Calculated properties

[r2SCANh] MoCu2O4 (Fddd): theoretical smallest direct gap = 2.36 eV, theoretical band gap in the presence of spin-orbit coupling = 2.33 eV, theoretical density = 4.63 g/cc, E_compound − E_competing phases = 55 meV atom⁻¹
[HSE06] ordered Cd0.5Zn0.5S (P-4m2): theoretical smallest direct gap = 2.59 eV, theoretical band gap in the presence of spin-orbit coupling = 2.56 eV
[HSE06] Y2O4 (C2/m): theoretical smallest direct gap = 5.96 eV
[r2SCAN] chalcopyrite-type ZnSiP2: theoretical smallest direct gap = 1.55 eV; vs experiment: smallest direct gap = 2.96 eV (chalcopyrite, 298 K, at Gamma)
[HSE06] NaCSO3F3 (R-3): theoretical smallest direct gap = 8.69 eV
[r2SCANh] InMg2PN4 (Pmn2_1): theoretical smallest direct gap = 3.15 eV, theoretical band gap in the presence of spin-orbit coupling = 3.15 eV, theoretical density = 4.40 g/cc, E_compound − E_competing phases = 8 meV atom⁻¹
[r2SCAN] SrCO2 (Imm2): theoretical smallest direct gap = 2.63 eV
[r2SCAN0] Ga2Sr3O6 (P1): theoretical smallest direct gap = 5.65 eV, theoretical density = 4.72 g/cc, E_compound − E_competing phases = 34 meV atom⁻¹
[r2SCAN+rVV10] In5Y3S12 (P2_1/m): theoretical smallest direct gap = 2.07 eV
[HSE06] SiTe3 (P2_1/c): theoretical smallest direct gap = 1.70 eV, theoretical band gap in the presence of spin-orbit coupling = 1.63 eV
[HSE06] ordered Hg0.5Cd0.5Te (P-4m2): theoretical smallest direct gap = 0.72 eV
[HSE06] Li2OsO4 (P-1): theoretical smallest direct gap = 1.94 eV
[HSE06] Cu2InGaTe4 (I-4): theoretical smallest direct gap = 1.16 eV, theoretical band gap in the presence of spin-orbit coupling = 0.90 eV; vs experiment: Cu2InGaTe4 (alloy, I-42d): band gap = 1.27 eV (film, optical absorption)
[HSE06] zircon-type HfSiO4: theoretical smallest direct gap = 7.68 eV
[HSE06] WO3 (P2_1/c): theoretical smallest direct gap = 3.11 eV; vs experiment: WO3 (monoclinic I (γ-WO3), P21/c): band gap = 2.79 eV (powder, sheet-like crystals, mainly {002} facets)
[HSE06] SrBe3O4 (P-62c): theoretical smallest direct gap = 5.74 eV